Computed values

When monoclinic Y₄O₄I₃Br (No. 8) is calculated with DFT (LDA), the V/N is 24 A^3/atom.
We ran DFT-r2SCAN on tetragonal ZrZn₂Ga (No. 123) and found that its ab-plane ρ × λ is 14.34 10⁻¹⁶ Ω m² and its ρ_0 × λ (∥ c) is 19.07 10⁻¹⁶ Ω m².
When tetragonal GeO₂ (No. 119) is calculated with r2SCAN+D3(BJ), the static dielectric constant ε_0 is 5. Experimentally, GeO2 (P42/mnm) has a static permittivity of 14.5 (single crystal, in the basal plane, infrared reflectance).
When orthorhombic BaLaNi₂Ru₂Ge₄ (No. 21) is calculated with MACE-MPA-0 (machine-learned potential), the incompressibility is 64 GPa.
When Ta2RhNiCu2Al2 (P-4m2) is calculated with r2SCAN+rVV10, the V/N is 14 A^3/atom.
We ran PBEsol+D3 on tetragonal Li₅PS (No. 123) and found that its theoretical direct band gap is 2.053 eV.
We ran MACE-MPA-0 (machine-learned potential) on tetragonal CrMoNi₈ (No. 83) (remark: without LO-TO splitting) and found that its highest Γ-point phonon frequency is 242 cm^-1.
When triclinic K₄CuP₂S₈ (No. 2) is calculated with DFT-r2SCAN (remark: doubtful), the average electron effective mass is 2.98 mₑ.
When V6Mo3ZnW2 (Immm) is calculated with DFT-r2SCAN (remark: without LO-TO splitting), the highest Γ-point phonon frequency is 312 cm^-1.
When tetragonal RbMgH₂F (No. 123) (+0.75% uniaxial deformation along [110]) is calculated with PET-OMAD-S (machine-learned potential), the strain energy is 0.195 meV/atom and the longitudinal stress in uniaxial tension (+) or compression (−) is 0.599 GPa.
We ran HSEsol on rhombohedral AlSiSe (No. 166) (lattice parameters set to AlSiS values) and found that its theoretical band gap E_g is 1.4 eV.
When orthorhombic Ba₃SSe₂ (No. 71) is calculated with DFT-r2SCAN (remark: doubtful), the average electron effective mass is 0.43 mₑ.